Ti2W3 (R-3m), +2% biaxial strain in the (0001) plane; HSE06; calculated bandgap energy 0.00 eV
ordered NaIn0.5Ga0.5Se2 (I-4); PBE0-1/3; calculated bandgap energy 3.83 eV
ordered In0.25Ga0.75P0.5Sb0.5 (P-4m2), -1% (001) biaxial strain; r2SCAN; calculated bandgap energy 0.42 eV
C3IN (P2_1/m), pressure: 6 GPa; HSE06+D3; calculated bandgap energy 3.17 eV
MoB3 (R-3m), under biaxial strain of +2.4% in the (0001) plane, other dimensions fixed; HSE12s; calculated bandgap energy 0.00 eV
ordered Mg0.2Zn0.8Se (R3m); r2SCAN; calculated bandgap energy 1.99 eV
Rb5AuO2Te (P4/mmm); PBEsol+D3; calculated bandgap energy 1.34 eV
NiCu2Sn (Amm2); LDA; calculated bandgap energy 0.00 eV
InAl7N5AsP2 (Pm), uniaxial strain ∥ [010]: +1%; HSE06; calculated bandgap energy 0.50 eV
IrGa2 (Fm-3m); HSE06; calculated bandgap energy 0.00 eV
stannite Cu2CdSiTe4 (I-42m), +3% (110) biaxial strain; HSE06; calculated bandgap energy 0.98 eV
Zr2AgAuZn2 (P-6m2), at 5 GPa; SOGGA; calculated bandgap energy 0.00 eV
Hf2TiSe3Te3 (P3m1); LDA; calculated bandgap energy 0.00 eV
ordered In0.6Al0.4P (I-4m2); mBEEF; calculated bandgap energy 1.85 eV; vs measured: In0.6Al0.4P (alloy, P63mc): band gap 2.23 eV (nanostructure, 300 K, photoluminescence)
Ge3Si4C7 (R3m); HSE12s+SOC; calculated bandgap energy 2.66 eV
Ga2BN2P (Imm2); MVS; calculated bandgap energy 1.63 eV
CdIn2PbAs4 (I-42m); HSE06; calculated bandgap energy 0.00 eV
Mg2NCl (P63/mmc); optPBE-vdW; calculated bandgap energy 2.58 eV
SrNi3ZnAl (P2/m); HSE12s+SOC; calculated bandgap energy 0.00 eV
ordered Ge0.5Si0.5C (R3m), uniaxial strain ∥ [0001]: +0.5%; B3LYP; calculated bandgap energy 1.81 eV
HgMg2ZnSeTe3 (Amm2); DSH; calculated bandgap energy 1.67 eV
Cu2HgGeS2Te2 (C2), -1% (010) biaxial strain; HISS; calculated bandgap energy 1.16 eV
HgZn3SeTe2S (Pm); WC (remark: doubtful: the gap is so narrow that the bands may be crossed or inverted); calculated bandgap energy 0.06 eV
Sr2AlGeP (P2_1/m), fixed Ca2AlGeP cell; HSE06; calculated bandgap energy 0.18 eV